Calculated properties

When C18H22N2O4 (P-1) is measured, the volume is 9.14 Å³/atom (293 K, diffraction). When C18H22N2O4 (space group P-1, no. 2) is calculated with r²SCAN+rVV10, the average volume per atom is 8.4 Å3/atom.

We ran r²SCAN+rVV10 on monocarbonate AFm (Ca4Al2(CO3)(OH)12·5H2O) and found that its Al 3p orbital occupancy per atom is 0.7, its band center ε_3p − E_VBM of occupied Al states is -3.99 eV, its H 1s orbital occupancy per atom is 0.3, its band center ε_1s − E_VBM of occupied H states is -6.14 eV, its C 2p orbital occupancy per atom is 1.4 and its band center ε_2p − E_VBM of occupied C states is -5.68 eV.

We ran r²SCAN on InDy3S6 (space group Pnnm, no. 58) and found that its Dy 5d orbital occupancy per atom is 1.8, its In 5s orbital occupancy per atom is 0.9, its band center ε_5s − E_VBM of occupied In states is -6.29 eV, its In 5p orbital occupancy per atom is 1.6, its S 3p orbital occupancy per atom is 4.7 and its band center ε_3p − E_VBM of occupied S states is -2.33 eV.

We ran r²SCAN+U on PbSb2O6-type MnSb2O6 and found that its me* in the ab plane is 0.30 mₑ and its effective mass of electrons along the crystallographic c axis is 0.40 mₑ.

We ran r²SCAN on Ga2Mg5Ca (space group Immm, no. 71) and found that its Ga quadrupolar coupling constant CQ (absolute value) is 8.85 MHz and its position of the highest-frequency peak in the gallium NQR spectrum is 4.57 MHz.

When Al5Y (space group P6322, no. 182) is calculated with r²SCAN, the Drude plasma frequency is 4.09 eV, the √⟨v_F²⟩ is 5.73 ×10⁵ m/s, the product of electrical resistivity ρ and carrier mean free path λ is 18.6 ×10⁻¹⁶ Ω m², the lowest Drude plasma frequency is 3.19 eV, the ωp,max is 4.47 eV and the product of bulk resistivity and mean free path (ρ0λ) along the optimal axis is 16.2 ×10⁻¹⁶ Ω m².

We ran r²SCAN+rVV10 on ScPdTlCl6 (space group P312, no. 149) and found that its splitting between the top valence band and the next same-spin band is 0.06 eV.

We ran r²SCAN on MgPt6Ge (space group P4/mmm) and found that its imaginary dielectric function ε2 (interband only) at 3 eV is 18 and its imaginary dielectric function ε2 (interband only) at 5 eV is 7.5.

When PuLaBa2O6 (space group P21/c, no. 14) is calculated with r²SCAN, the average volume per atom is 17.4 Å3/atom.

We ran r²SCAN+rVV10 on Cu2Ba5S6 (space group Pbam, no. 55) and found that its Ba 5p orbital occupancy per atom is 6.0, its band center ε_5p − E_VBM of occupied Ba states is -13.15 eV, its Cu 3d orbital occupancy per atom is 9.8, its band center ε_3d − E_VBM of occupied Cu states is -1.89 eV, its S 3p orbital occupancy per atom is 5.4 and its band center ε_3p − E_VBM of occupied S states is -2.59 eV.

When Sn2AsSe (space group R-3m, no. 166) is calculated with r²SCAN+rVV10, the optical reflectivity R at 450 nm is 65 %, the optical reflectivity R at 550 nm is 74 %, the optical reflectivity R at 633 nm is 69 % and the optical reflectivity R at 650 nm is 68 %.

When K3Sr2NpS6 (space group C2/m) is calculated with HSE, the theoretical band gap is 2.01 eV.